Calculated properties

* NaMgAs [P4/nmm]: HSE06 calculated smallest direct gap 1.787 eV
* MgAl2O4 spinel [Fd-3m], -3% uniaxial strain along [001], other dimensions held: HSE06@PBE calculated smallest direct gap 7.384 eV
* H2CdO2 [P-3m1], +1% biaxial strain in the (0001) plane: HSE06@PBE calculated smallest direct gap 3.646 eV
* 2H-silicon, (10-10) biaxial strain, ε∥ = +3%, ε⊥ = 0: LDA calculated smallest direct gap 0.776 eV; vs observed: unstrained Si (phase not stated): smallest direct gap = 3.4 eV (4.2 K, at Γ point)
* zinc-blende GeSi, at 1 gigapascals: mBJ calculated smallest direct gap 2.475 eV
* zirconium nickel tin half-Heusler: PBEsol0 calculated smallest direct gap 1.841 eV; vs observed: smallest direct gap = 1.0 eV (half-Heusler, single crystal, optical reflectivity with Kramers-Kronig analysis)
* AsB3N2 [I-4m2, tetragonal], under uniaxial strain of -2% in the [100] direction: HSE06 calculated smallest direct gap 1.566 eV
* rutile zinc difluoride [P4_2/mnm, tetragonal], at 4 gigapascals: HSE06 calculated smallest direct gap 6.105 eV; vs observed: ZnF2 (P42/mnm) at ambient pressure: band gap = 7.0 eV
* wurtzite zinc(II) oxide [P6_3mc, hexagonal], under uniaxial strain of +1% in the [0001] direction: GW (G₀W₀@PBE) calculated smallest direct gap 1.801 eV; vs observed: unstrained ZnO (P63mc): band gap = 3.4 eV
* BAlP2 [P-4m2]: PBE calculated smallest direct gap 0.771 eV
* rock-salt magnesium selenide [Fm-3m, cubic]: HSE06@PBE calculated smallest direct gap 3.610 eV; vs observed: MgSe (zincblende, F-43m): band gap = 4.0 eV
* antifluorite lithium selenide, at 8 gigapascals: GW (G₀W₀@PBEsol) calculated smallest direct gap 5.748 eV
* BrFSr [P4/nmm, tetragonal], with the lattice vectors of SrFCl: HSE06@PBE calculated smallest direct gap 6.155 eV
* Si3Sn [P3m1, trigonal], +1% biaxial strain parallel to (0001): HSE06 calculated smallest direct gap 0.616 eV
* NaCl-type strontium sulphide, at 4 gigapascals: HSE06 calculated smallest direct gap 3.777 eV; vs observed: SrS (NaCl structure, Fm-3m) at ambient pressure: smallest direct gap = 4.83 eV (2 K, at X)
* Hf2N2S [P-3m1, trigonal], at 9 gigapascals: PBEsol calculated smallest direct gap 1.898 eV
* CCdS3 [R-3c, rhombohedral]: LDA calculated smallest direct gap 1.353 eV
* GaBAs2 [R3m], -0.75% biaxial strain in the (0001) plane: PBE+D4 calculated smallest direct gap 0.337 eV
* HgNa2O2 [I4/mmm, tetragonal], at 5 gigapascals: HSE06@PBE calculated smallest direct gap 2.987 eV
* Sc2InN3 [I4/mmm], +0.75% biaxial strain in the (001) plane: PBE0 calculated smallest direct gap 2.348 eV
* quartz (silicon dioxide) [P3_121, trigonal], +0.5% biaxial strain parallel to (0001): GLLB-SC calculated smallest direct gap 10.02 eV; vs observed: unstrained SiO2 (P42/mnm): optical gap = 8.75 eV (single crystal, 290 K, optical absorption threshold)
* 3C-silicon carbide [F-43m, cubic], +1% biaxial strain parallel to (001): GW (G₀W₀@PBE) calculated smallest direct gap 5.560 eV; vs observed: unstrained SiC (3C, F-43m): smallest direct gap = 6.0 eV (298 K)
* zinc-blende boron phosphide [F-43m, cubic], at 20 gigapascals: r2SCAN calculated smallest direct gap 3.787 eV; vs observed: BP (F-43m): smallest direct gap = 4.25 eV (film, photo- and electroreflectance)
* rock-salt potassium bromide [Fm-3m, cubic], at 1.5 gigapascals: r2SCAN+D3(BJ) calculated smallest direct gap 5.392 eV; vs observed: KBr (Fm-3m) at ambient pressure: band gap = 7.6 eV